Within r2SCANh, thiogallate-type CdAl₂S₄ is found to have a calculated least direct gap of 4.07 eV, a density of 3.06 g/cm³ and an energy above competing phases of -43 meV/atom. As measured, it has a band gap of 3.82 eV (single crystal, 295 K, transmittance and reflectance) and a density of 3.06 g/cm³ (thiogallate). Li3CuCl4 (I-42m) was studied in DFT-HSE06, where its calculated least direct gap equals 4.69 eV. RaBa₃Nb₂O₉ (No. 150) was studied in DFT-PBEsol, where its calculated least direct gap equals 3.23 eV. KMnO2 (I-42d) was studied in DFT-HSE06, where its calculated least direct gap equals 2.66 eV. Na₂Cd₄S₅ (No. 160) was studied in r2SCANh, where its calculated least direct gap equals 1.87 eV, its density equals 4.11 g/cm³ and its energy above competing phases equals 61 meV/atom. Ba₄(Se₂)(SeH)₂F₄ (No. 139) was studied in DFT-HSE06, where its calculated least direct gap equals 2.57 eV. Within DFT-r2SCAN, EuAlO(BO₃) (No. 174) is found to have a calculated least direct gap of 0.67 eV. CsBaBr₃ (No. 148) was studied in HSEsol, where its calculated least direct gap equals 5.70 eV, its density equals 3.56 g/cm³ and its energy above competing phases equals 48 meV/atom. In experiments on CsBaBr3 (phase not stated), the density is 3.8 g/cm³ (single crystal, Eu-doped). Within DFT-HSE06, LuCuMgTe₃ (No. 160) is found to have a calculated least direct gap of 2.21 eV. Within HSEsol, Mg₂BeP₂ (No. 14) is found to have a calculated least direct gap of 1.74 eV, a density of 2.39 g/cm³ and an energy above competing phases of 70 meV/atom. Sr2AlAsO6 (Fm-3m) was studied in DFT-r2SCAN, where its calculated least direct gap equals 2.14 eV. Bi₃OF₇ (No. 8) was studied in DFT-HSE06, where its calculated least direct gap equals 5.41 eV, its density equals 6.92 g/cm³ and its energy above competing phases equals 42 meV/atom. Within DFT-r2SCAN, marinite Li₂Fe(SO₄)₂ is found to have a calculated least direct gap of 1.27 eV. Within r2SCAN+U, MgFeMo₂O₈ (No. 1) is found to have a calculated least direct gap of 1.40 eV. CaSiN₂ (No. 122) was studied in DFT-HSE06, where its calculated least direct gap equals 5.64 eV. In experiments on CaSiN2 (Pbca), the optical gap is 4.5 eV (at an unstated temperature, by diffuse reflectance). KInBr₃ (No. 147) was studied in DFT-HSE06, where its calculated least direct gap equals 3.38 eV.